First-principles data

Substitutional niobium on the germanium site (NbGe) in chalcopyrite CdGeP2 (on 1 of 8 sublattice sites) was studied in HISS, where its theoretical width of the largest electronic gap close to E_F equals 1.291 eV, its theoretical energy gap between occupied and unoccupied states equals 1.291 eV, its M_tot per cell equals 1 μ_B and its max. atomic spin moment m_s equals 0.642 μ_B. As measured, undoped CdGeP2 (chalcopyrite, I-42d) has a band gap of 1.72 eV. Substitutional iron on the germanium site (FeGe) in α-GeTe (Fe doping level: 3.7%) was studied in r²SCANh (remark: doubtful: the k-points may have missed a band edge, or a crossing of bands), where its theoretical width of the largest electronic gap close to E_F equals 1.189 eV and its theoretical energy gap between occupied and unoccupied states equals 1.189 eV. As measured, undoped GeTe (R3m) has an optical gap of 0.5 eV. Within PBE0, substitutional selenium on the oxygen site (SeO) (4-fold site) in CaO3Ti [No. 74] (on 1 of 24 sublattice sites) is found to have a theoretical width of the largest electronic gap close to E_F of 3.665 eV and a theoretical energy gap between occupied and unoccupied states of 3.665 eV. As measured, undoped CaO3Ti (Pnma) has a band gap of 3.4 eV (single crystal). Mg2CuAlSe4 [I-42m] was studied in evGW@r²SCAN, where its theoretical width of the largest electronic gap close to E_F equals 2.708 eV and its theoretical energy gap between occupied and unoccupied states equals 2.708 eV. The neutral tin self-interstitial (Sn_i) in Ge3Si10Sn3 [No. 8] (32-site supercell) was studied in PBEsol0, where its theoretical width of the largest electronic gap close to E_F equals 0.716 eV and its theoretical energy gap between occupied and unoccupied states equals 0.716 eV. Within DFT-HSE06, a neutral yttrium vacancy (VY) in Fe2O4Y [No. 12] (28-site supercell) is found to have a theoretical width of the largest electronic gap close to E_F of 1.786 eV, a theoretical energy gap between occupied and unoccupied states of 0.000 eV, a M_tot per cell of 1 μ_B and a max. atomic spin moment m_s of 3.910 μ_B. A neutral chlorine vacancy (VCl) in ClLuO4W [No. 2] (42-site supercell) was studied in DFT-r2SCAN, where its theoretical width of the largest electronic gap close to E_F equals 3.687 eV and its theoretical energy gap between occupied and unoccupied states equals 0.000 eV. Substitutional chlorine on the oxygen site (ClO) (site 3 of 4) in Mg3O7Zn4 [No. 5] (on 1 of 14 sublattice sites) was studied in DFT-r2SCAN, where its theoretical width of the largest electronic gap close to E_F equals 2.232 eV and its theoretical energy gap between occupied and unoccupied states equals 0.000 eV. Substitutional zinc on the silver site (ZnAg) in AgCs4I3 [No. 65] (on 1 of 4 sublattice sites) was studied in DFT-r2SCAN, where its theoretical width of the largest electronic gap close to E_F equals 1.732 eV and its theoretical energy gap between occupied and unoccupied states equals 0.372 eV. tetragonal In2S3 was studied in DSH, where its theoretical width of the largest electronic gap close to E_F equals 2.145 eV and its theoretical energy gap between occupied and unoccupied states equals 2.145 eV. When In2S3 (I41/amd) is measured, the band gap is 2.0 eV (β, direct). Substitutional nickel on the zinc site (NiZn) in ecandrewsite (O3TiZn) (on 1 of 8 sublattice sites) was studied in DFT-HSE06, where its theoretical width of the largest electronic gap close to E_F equals 4.590 eV, its theoretical energy gap between occupied and unoccupied states equals 4.590 eV, its M_tot per cell equals 2 μ_B and its max. atomic spin moment m_s equals 1.749 μ_B. Experiment gives undoped O3TiZn (R-3) a band gap of 3.1 eV. Within DD-PBE0, substitutional yttrium on the indium site (YIn) (site 1 of 3) in Al3GaIn3N7 [No. 8] (on 1 of 6 sublattice sites) is found to have a theoretical width of the largest electronic gap close to E_F of 2.427 eV and a theoretical energy gap between occupied and unoccupied states of 2.427 eV.